Ru2 Si2 Sr1 [I4/mmm]; r²SCAN; formation energy -0.74 eV/atom
Rh2 Sb1 Te2 [P63/mmc]; r²SCAN+rVV10; formation energy -0.46 eV/atom
Bi1 Na2 S4 Sb1 [Ccc2]; r²SCAN; formation energy -0.84 eV/atom
Si5 V6 [Ibam]; r²SCAN; formation energy -0.57 eV/atom; vs measured: formation enthalpy = -542 kJ/mol (298 K, Knudsen effusion mass spectrometry)
La2 Mg1 O6 Ti1 [P21/c]; r²SCAN; formation energy -3.57 eV/atom
Hg2 Na3 [P42/mnm]; r²SCAN; formation energy -0.23 eV/atom; vs measured: formation enthalpy = -21.9 kcal/mol, or -0.19 eV/atom (298 K)
CuGa2Te3I [Cm]; r²SCAN+rVV10; formation energy -0.37 eV/atom
Pb1 Se2 Tl1 [Cmmm]; r²SCAN; formation energy -0.50 eV/atom
In1 Pb2 Yb2 [P4/mbm]; r²SCAN; formation energy -0.50 eV/atom
Be4 C4 La1 Li1 [P4/mmm]; r²SCAN; formation energy -0.11 eV/atom
K1 Po2 Yb1 [P-3m1]; r²SCAN+rVV10; formation energy -1.21 eV/atom
La3 N1 Ru1 [Pnma]; r²SCAN; formation energy -0.79 eV/atom
Ba1 Ge1 S1 Te1 [Pmn21]; r²SCAN; formation energy -1.16 eV/atom
LiC5O4N2H3·H2O [P1]; r²SCAN+rVV10; formation energy -0.86 eV/atom
Au1 Pb1 Te3 [R3m], spin-restricted; optB86b-vdW; formation energy -0.10 eV/atom
BaSrPt2 [Pmma]; PBEsol; formation energy -0.74 eV/atom
HgCl [I4/mmm]; HSE06+D3; formation energy -0.69 eV/atom; vs measured: formation enthalpy = -265.2 kJ/mol for Hg2Cl2 (compiled standard thermodynamic table)
Sc2(SeO3)3·3H2O [R3c]; r²SCAN; formation energy -1.59 eV/atom
Li2Pt [P-3m1]; r²SCAN; formation energy -0.56 eV/atom
MgHg [Pm-3m]; r²SCAN; formation energy -0.23 eV/atom; vs measured: formation enthalpy = -56.3 kJ/mol for MgHg (298 K, Knudsen effusion mass spectrometry)
La1 Pd5 [P6/mmm]; r²SCAN; formation energy -0.59 eV/atom
Rb2MnCl4 [I4/mmm]; r²SCAN+rVV10; formation energy -2.08 eV/atom
K2WCl6 [I4/mmm]; r²SCAN+rVV10; formation energy -1.69 eV/atom; vs measured: K2WCl6 (Fm-3m): formation enthalpy = -1380 kJ/mol (single crystal, 298 K)
B1 Pt3 [Cm]; r²SCAN; formation energy -0.23 eV/atom
ThB12 [Fm-3m]; r²SCAN; formation energy -0.26 eV/atom
Cd2 In1 S4 Y1 [R-3m]; HSE06; formation energy -1.14 eV/atom
Au2 Bi1 Na1 [Fm-3m]; r²SCAN; formation energy -0.16 eV/atom
Br1 Ga1 I3 Na1 [P21/c]; r²SCAN+rVV10; formation energy -0.97 eV/atom
F9 H3 K4 Mg4 [Pm-3n]; r²SCAN; formation energy -2.76 eV/atom
Li2 Pb1 Se2 [P-3m1]; r²SCAN; formation energy -1.10 eV/atom
Br2 Li4 Se1 [R3m]; r²SCAN+D4; formation energy -1.56 eV/atom
Ba3Te2O9 [P63/mmc]; r²SCAN; formation energy -2.16 eV/atom